crystal, symmetry, case, theory, remark, result, expt.
ZnO2, Pa-3, "In substituting for Zn, 1 in 16", HSE06 hybrid DFT, -, lattice parameter along the a axis 4.914 angstrom; average distance from the dopant site to its 6 nearest neighbors 2.166 angstrom; relative change in volume per atom 1.733 %, -
Pt4Ni3Sn, I4/mmm, "(100) face, 5.8 Å slab", AM05, doubtful: it includes the strain energy of another functional's geometry, surface energy σ 2.2 J m-2, -
NbNi2, I4/mmm, -, MS1, -, formation enthalpy -0.2 eV atom⁻¹, -
In2MnZr2Se6, C2/m, "(110) surface, 10.9 Å film", HSE06 hybrid DFT, -, CBM depth below vacuum 4.1 eV, -
Ca4Hf4O11, Pm, -, HSE06 hybrid DFT, -, calculated largest energy gap near the Fermi level 3.291 eV; calculated HOMO-LUMO energy gap ΔE_HL 1.521 eV, -
Ca3Y, P4/nmm, "(101) face, 11.1 Å slab", r2SCAN+SOC, -, DOS near E_F (about ±0.2 eV) 1.344 states/eV per atom, -
GaAl3As2Sb2, P3m1, "(11-20) face, 4.2 Å slab", r2SCAN meta-GGA, -, CBM depth below vacuum 3.7 eV, -
Pb3SnS3Se, R3m, "(11-20) face, 6.3 Å slab", HISS+SOC, doubtful: the cell's symmetry or starting geometry may have kept it from a lower structure, ionization energy 4.9 eV, -
RuIr7, Fm-3m, -, r2SCAN meta-GGA, -, DOS near E_F (about ±0.4 eV) 0.914 states/eV per atom, -
Mg2PbGe3Sn2Se8, C2/m, -, DFT (PBEsol), -, calculated band gap 0.0 eV, -
MgZr12Al3, P4/mmm, "Pb dopant on an Al site (site 2 of 2), sublattice concentration 1/6", r2SCAN+rVV10, -, DOS near E_F (about ±0.4 eV) 0.875 states/eV per atom, -
ZnO, I4cm, "(110) surface, 13.5 Å film", DFT-LDA, -, ionization energy 6.2 eV, ZnO (P63mc): ionisation energy = 7.4 eV
TaTiMoPt, I4/mmm, -, EAM (force field), -, volume 17 Å³ per atom, -
Co2AlSi2, P-3m1, "Cr dopant on an Al site, sublattice concentration 1/6", r2SCAN+rVV10, -, DOS near E_F (about ±0.4 eV) 0.411 states/eV per atom; spin polarization near E_F 15.72 %; total spin moment per cell 3.112 μB; largest atomic spin magnetic moment 2.661 μB, -
Sr14CaMg, P4/mmm, "neutral Ca-on-Sr antisite (site 3 of 5), 32-atom cell, from the pure elements", r2SCAN meta-GGA, -, formation energy E_f 0.0 eV, -
CoPSe, Pca21, -, DFT-LDA, -, calculated largest energy gap near the Fermi level 0.767 eV; calculated HOMO-LUMO energy gap ΔE_HL 0.767 eV, -
SrCuSeF, P4/nmm, "(100) face, 4.0 Å slab", HSE06 hybrid DFT, -, calculated band gap 1.9 eV, "SrCuSeF (P4/nmm): band gap = 2.8 eV (film, UV-vis-NIR optical transmission)"
In2HfO5, Cmcm, "(001) face, 16.1 Å slab", HSE06 hybrid DFT, -, calculated direct band gap 3.628 eV, -
Y6Zn5Sn, Immm, "neutral B in an interstitial position, pure-element reservoirs, 24-atom supercell", PET-MAD-S 1.6 (machine-learned potential), -, formation energy E_f 0.8 eV, -
nickel aluminate, Fd-3m, "Ti dopant on an Al site, sublattice concentration 1/8", r2SCAN meta-GGA, -, DOS near E_F (about ±0.4 eV) 0.158 states/eV per atom; spin polarization near E_F -99.70 %; total spin moment per cell 7 μB; largest atomic spin magnetic moment 1.598 μB, -
TaNbP2, Pc, "(010) face, 4.7 Å slab", HSE06 hybrid DFT, -, calculated band gap 0.0 eV, -
NiCuSb2, P-3m1, -, PET-MAD-S 1.6 (machine-learned potential), -, volume 18 Å³ per atom, volume = 18.26 Å³/atom (diffraction)
Mg2Sc6N, Fm-3m, "(111) face, 5.2 Å slab", HISS, doubtful: it includes the strain energy of another functional's geometry, surface energy σ 1.3 J m-2, -
Ba2HfSe4, I4/mmm, -, HISS, -, calculated band gap 1.5 eV, -